Computed values

crystal, symmetry, system, functional, remark, result, experiment
4H-SnS₂, -, "free-standing 2D crystal, 4-layer", PBE+D3(BJ), doubtful, ionization potential 6.60 eV, SnS2 (P-3m1): ionisation energy 6.54 eV
HfTiO4, I-4m2, "(100) surface, 3.9 Å film", HSE03, -, electron affinity 3.07 eV, -
cobalt silicide CoSi₂, "P4/mmm, #123", "(110) facet, d_slab = 7.6 Å", PBEsol, -, density of states within about 0.2 eV of the Fermi level 0.405 states/eV per atom; largest spin moment on one atom 0.000 μB, -
Sn₂Ge₂Se₃S₅, -, free-standing 2D crystal, PBEsol, -, mean distance to the nearest neighbour 2.483 Å; height between the outermost atoms 3.126 Å; lattice constant a 7.172 Å; lattice constant b 12.43 Å; mean distance from Se to its 3 nearest neighbours 2.596 Å; mean distance from S to its 3 nearest neighbours 2.509 Å, -
BiSbSe₃, -, "neutral vacancy on the selenium sublattice (next to 2 Bi and 1 Sb) in a sheet, 20-atom supercell", PBE, -, electron affinity 4.75 eV, -
tantalum germanide TaGe₂, "P6₂22, #180", -, revPBE, -, density of states within about 0.4 eV of the Fermi level 0.326 states/eV per atom, -
(001)-oriented C54-TiSi₂ surface, -, d_slab = 10.7 Å, PBEsol, -, work function 3.75 eV, TiSi2 (Fddd): work function 3.95 eV
(010)-oriented ordered Sc₀.₅In₀.₅N surface, "Cmmm, #65", d_slab = 11.5 Å, PBE, -, mean distance to the nearest neighbour 2.235 Å; distance between the film's outermost nuclei 9.289 Å; shortest distance between two atoms 2.118 Å, -
In3Al2As2Sb3, R3m, "(11-20) surface, 4.4 Å film", PBE, -, mean distance to the nearest neighbour 2.623 Å; distance between the film's outermost nuclei 3.207 Å; shortest distance between two atoms 2.429 Å, -
Ti₃HfCN₃, "R3m, #160", "neutral titanium on the hafnium site, 32-site supercell, all Δμ = 0 relative to the elemental phases", PBE, -, defect formation energy -0.13 eV, -
GePb₂, "I4̄m2, #119", -, r²SCAN, -, density of states within about 0.4 eV of the Fermi level 0.232 states/eV per atom, -
ordered Li₀.₅Na₁.₅O, "Ibam, #72", -, PBEsol, doubtful: it includes the strain energy of another functional's geometry, energy of formation -1.16 eV per atom, -
zirconium tin telluride ZrSnTe₄, "P3̄m1, #164", "tellurium-site bismuth (next to 3 Zr), 6.25% Bi-doped", PBE+D3(BJ), -, density of states within about 0.4 eV of the Fermi level 0.483 states/eV per atom, -
(112̄0)-oriented Ga₂Al₃As₄Sb surface, "R3m, #160", d_slab = 6.1 Å, PBE+D3, -, electron affinity 4.81 eV, -
(111)-oriented L12 Ni₃Fe surface, -, d_slab = 8.1 Å, LDA, -, net moment 1.15 μB per atom, -
(010)-oriented CrB-type YGe surface, -, d_slab = 21.5 Å, PW91, -, density of states within about 0.2 eV of the Fermi level 0.554 states/eV per atom, -
MgBe3O4, Cm, -, PBE, -, mean electron mass 0.48 electron masses, -
InGa₃Se₃S, "P3m1, #156", "indium-site cadmium, sublattice concentration 1/4", PBE+D3(BJ), -, lattice constant a 3.788 Å; lattice constant c 15.72 Å; mean distance from the doped site to its 4 nearest neighbours 2.611 Å; change in volume per atom -1.417 %, -
tantalum molybdenum nitride TaMoN₂, "P3̄m1, #164", "(101̄0) facet, d_slab = 7.5 Å", rev-vdW-DF2, -, density of states within about 0.2 eV of the Fermi level 0.455 states/eV per atom, -
rhombohedral GeSe, "R3m, #160", "free-standing 2D crystal, 2-layer", LDA, -, theoretical smallest direct gap 1.373 eV, "GeSe (Pnma): smallest direct gap 1.52 eV (nanostructure, 4 layers, diffuse reflectance)"
Zr₃Al intermetallic, -, "(111)-cut slab, ~8 Å thick", PBE, -, work function 4.01 eV, -
(0001)-oriented rhombohedral Sb surface, -, d_slab = 11.1 Å, PBEsol, -, surface energy 0.28 J/m², -
alpha-WSi₂, -, "neutral interstitial hydrogen atom, supercell of 27 atoms, under tungsten-rich conditions", PBE, doubtful: it includes the strain energy of another functional's geometry, defect formation energy 1.67 eV, -
GaAlAs2, P-4m2, "Si substituting for Al, under +2% of biaxial strain in the (001) plane, 1 in 8", PBE, -, lattice constant a 4.144 Å; lattice constant c 5.663 Å; mean distance from the doped site to its 4 nearest neighbours 2.446 Å; change in volume per atom 0.257 %, -
2H-WTe2, P63/mmc, "sheet, 1 layer", LDA, -, mean electron mass 0.32 electron masses, -
PbSiN₂, "P3m1, #156", "free-standing 2D crystal, 1-layer", PBE+D3(BJ), -, cleavage energy 0.46 J/m², -
InB5N6, Cm, "C substituting for N (site 4 of 4), 16.7% C", PBE+D2, -, theoretical widest gap near the Fermi level 0.632 eV; theoretical gap between filled and empty levels 0.107 eV, -
(112̄0)-oriented rhombohedral Bi surface, "R3̄m, #166", d_slab = 11.3 Å, PBEsol, -, mean distance to the nearest neighbour 2.984 Å; distance between the film's outermost nuclei 8.741 Å; shortest distance between two atoms 2.923 Å, -
Cd2Zn5STe6, R3m, "Ga substituting for Zn (site 2 of 5), 6.67% Ga", PBE, "doubtful: the moment doesn't fit the electron count, so bands are partly filled on this k-mesh", theoretical widest gap near the Fermi level 0.653 eV; theoretical gap between filled and empty levels 0.000 eV, -
H₄MnO₂Cl₂, "C2/m, #12", -, PBE, -, net moment 0.56 μB per atom, -
maslovite (PtBiTe), -, -, MACE-MPA-0 (machine-learned potential), -, volume 25.9 Å³ per atom, -
PbSb2O6, P-31m, -, GW (G0W0 from PBE), -, theoretical band gap 3.54 eV, "optical gap 3.54 eV (taking the edge as indirect, at an unstated temperature, by diffuse reflectance, on a powder)"